compound	space group	case	theory	remark	cell volume per atom [Å³ per atom]	measured
MnCd3Te4	P-43m	-	PET-OMat-S (machine-learned potential)	not the ground state	35	-
cubic InAuYLi	F-43m	-	vdW-DF	-	21	-
rhombohedral MoCu2Br6	R-3	-2.4% biaxial strain parallel to (0001)	HSE06+D3(BJ)	-	24	-
SnGe2Si2	R3m	-	r²SCAN	-	24	-
monoclinic CoCa3C4	C2/m	+0.5% biaxial strain parallel to (100)	r²SCAN	-	15	-
rhombohedral Mg2Pb5S5Se2	R3m	-	MACE-MPA-0 (machine-learned potential)	-	25	-
tetragonal TaF4	I4/mmm	-2% biaxial strain parallel to (001)	LDA	-	12	-
orthorhombic HfScNO2	I2_12_12_1	-	MACE-MPA-0 (machine-learned potential)	-	12	-
tetragonal PbCs2Cl2At2	I4/mmm	-	PBEsol	-	44	-
tetragonal ScCsO2	P4/nmm	-	LAK	-	20	-
orthorhombic RhIrSr2N2	Pmmm	-	SCAN+rVV10	-	18	-
orthorhombic GaMg2Si	Amm2	-	r²SCAN	-	19	-
cubic Pt3Co	Pm-3m	-1.5% biaxial strain parallel to (001)	PET-OMat-S (machine-learned potential)	-	14	unstrained Pt3Co (Pm-3m): volume 14.06 Å³/atom (diffraction)
monoclinic Zn4SSeTe2	Cm	-	Stillinger-Weber (force field)	-	25	-
BaS2	Immm	+2.4% biaxial strain in the (010) plane	WC	-	30	unstrained BaS2 (C2/c): volume 29.04 Å³/atom (diffraction)
cubic AgLuFr2Br6	Fm-3m	+1.5% [110] uniaxial strain	r²SCAN	-	35	-
gray As	R-3m	-3% [11-20] uniaxial strain	HSE06+D3(BJ)	-	20	unstrained As (R-3m): volume 21.53 Å³/atom (diffraction)
Sr2In2O5	I-42m	-	r²SCAN	-	16	Sr2In2O5 (Ima2): volume 15.46 Å³/atom (diffraction)
tetragonal Au4Ti	I4/m	-	BEEF-vdW	-	18	-
cubic PtTiSi	F-43m	-	PET-MAD-S 1.6 (machine-learned potential)	-	17	-
monoclinic Ga2Cu2TeSe3	C2	-	PBEsol	-	23	-
tetragonal SnCd4Te5	I4/mmm	-	HSE06	-	29	-
CaPdN	P4/mmm	-	r²SCAN	-	16	-
Al4NP3	Amm2	at 8 GPa	r²SCAN	-	16	-
ZrSn2Se6	C2/m	-	rVV10	-	27	-
orthorhombic AlZr2SiGe	Imm2	-	PBEsol	-	17	-
hexagonal Al3Ga2IrSc3	P-62m	-	r²SCAN	-	18	-
Ag2Zn3	P-3m1	-	HSE06	-	18	-
tetragonal Ru2YB2	I4/mmm	-	MS1	-	15	-
orthorhombic InTi3	Fmmm	-	vdW-DF3-opt1	-	18	-
tetragonal SnSi3	P-4m2	pressure: 1 GPa	vdW-DF-C09	-	24	-
rhombohedral Au3La3SbAs2H3	R3	-	PBEsol	-	19	-